Calculated properties

crystal & symmetry & system & theory & average volume per atom [A^3/atom] & observed \\
\hline
Sn2GeSi & Cm & +1.6% uniaxial strain along [100] & PET-OMat-S (machine-learned potential) & 29.1 & - \\
PbSnZr2O6 & P4/mmm & - & MACE-MPA-0 (machine-learned potential) & 14.8 & - \\
rhombohedral KCd$_{4}$P$_{3}$ & R$\bar{3}$m & biaxially strained by +1.5% in the (0001) plane & GGA-PBEsol & 24.1 & unstrained KCd4P3 (R-3m): volume = 24.20 Å³/atom (200 K, diffraction) \\
orthorhombic Sn$_{3}$GeSi$_{2}$N$_{8}$ & Imm2 & biaxially strained by -0.8% in the (010) plane & PET-OMAD-S (machine-learned potential) & 10.8 & - \\
shandite Ni$_{3}$Pb$_{2}$S$_{2}$ & - & - & GGA-PBEsol & 17.2 & volume = 17.51 Å³/atom (diffraction) \\
monoclinic ZrNbRu$_{2}$Si$_{2}$ & Pm & biaxially strained by -1% in the (010) plane & GGA-PBEsol & 14.9 & - \\
orthorhombic MnCoNi$_{2}$ & Pmmm & +1.5% axial strain in the [010] direction & GGA-PBE & 11.5 & - \\
monoclinic La$_{4}$Y$_{2}$O$_{9}$ & C2/m & biaxially strained by +0.8% in the (001) plane & GGA-PBE & 15.8 & - \\